DFT results

Co2NiTe6 (P-31m) was studied in PBEsol+DMFT, where its calculated band gap equals 0.00 eV.
Within HSE06, USbTe (P4/nmm) is found to have a calculated band gap of 0.00 eV. In the lab, it shows a band gap of 0 eV (a metal, no gap).
A (0 1 0) slab of Ti₄W (#11) (6.9 Å film) was studied in HSE06, where its calculated band gap equals 0.00 eV.
A (112̄0) slab of MgYNi₂Si₂ (#164) (4.0 Å film) was studied in r2SCAN, where its calculated band gap equals 0.00 eV.
Within HSEsol, a (1 1 1) slab of Nb (niobium) (#227) (6.6 Å film) is found to have a calculated band gap of 0.00 eV. When bulk Nb (Im-3m) is measured, the band gap is 0 eV (a metal, no gap).
Within optB86b-vdW, a nanosheet of SnPtS₂Se₂ (#8) (1 layer) is found to have a calculated band gap of 0.86 eV.
Within HSE06+D3(BJ), a nanosheet of VPtSe₄ (#12) (1 layer) is found to have a calculated band gap of 1.03 eV.
A (112̄0) slab of MgCN₂ (magnesium cyanamide) (#166) (9.8 Å film) was studied in HSE06, where its calculated band gap equals 4.73 eV.
Within HSE06, V₅Cr₄Ni (#123) is found to have a calculated band gap of 0.00 eV.
Within PBEsol+SOC, BaFeRhAs₂ (#119) is found to have a calculated band gap of 0.00 eV.
Within r2SCAN, a (0 0 1) slab of Na₂AgCl₃ (#71) (11.7 Å film) is found to have a calculated band gap of 3.13 eV.
A (1 0 0) slab of Mg₂C₃ (magnesium sesquicarbide) (#58) (7.9 Å film) was studied in r2SCAN, where its calculated band gap equals 0.92 eV.
Within GW (G0W0@r²SCAN), ordered Rb₀.₇₅K₀.₂₅Cl₂ (#1) is found to have a calculated band gap of 5.35 eV.
Within r2SCAN, a (1 0 0) slab of YNiGe₃ (#65) (8.1 Å film) is found to have a calculated band gap of 0.00 eV. In the lab, bulk YNiGe3 (Cmmm) shows a band gap of 0 eV (a metal, no gap).
ordered Cd₀.₈Zn₀.₂S (#44) was studied in HSE06, where its calculated band gap equals 2.26 eV.
SrZrSe₃ (strontium zirconium selenide) (#62) was studied in HISS, where its calculated band gap equals 1.13 eV.